How well do first-principles methods describe β-FeB?

Formation energy. Calculations give -0.437 eV/atom with LDA, -0.171 eV/atom with vdW-DF2, -0.46 eV/atom with AM05, -0.242 eV/atom with PET-OMATPES (a learned potential that was trained on r2SCAN), at its own relaxed structure and not DFT's, -0.316 eV/atom with BEEF-vdW, with its ensemble's spread, -0.35 eV/atom with revPBE, -0.373 eV/atom with PBE, -0.246 eV/atom with r2SCAN, -0.433 eV/atom with PBEsol, -0.16 eV/atom with HSE06, -0.269 eV/atom with r2SCAN+D3, -0.242 eV/atom with the RPA on formation and cohesion (on r2SCAN's orbitals), -0.388 eV/atom with MACE-MPA-0 (a learned potential that was trained on PBE), at its own relaxed structure and not DFT's and -0.161 eV/atom with PBE0. In the lab it is -71.2 kJ/mol, or -0.369 eV/atom (formation enthalpy, orthorhombic), -73 kJ/mol, or -0.3783 eV/atom (formation enthalpy, quoted from thermochemical reference data), -71.13 kJ/mol, or -0.3686 eV/atom (formation enthalpy, 298 K) and -72.8 kJ/mol, or -0.377 eV/atom (formation enthalpy, orthorhombic, 298 K).

Band gap. Calculations give 0.00 eV with WC, 0.00 eV with rev-vdW-DF2, 0.00 eV with vdW-DF-cx, 0.00 eV with PBE, 0.00 eV with HSE06, 0.00 eV with r2SCAN+rVV10, 0.00 eV with PW91, 0.00 eV with OFR2, 0.00 eV with r2SCAN, 0.00 eV with PBEsol, 0.00 eV with PBEsol+SOC, 0.00 eV with LDA, 0.00 eV with revTPSS and 0.00 eV with RPBE. Experiment gives 0 eV (a metal, no gap).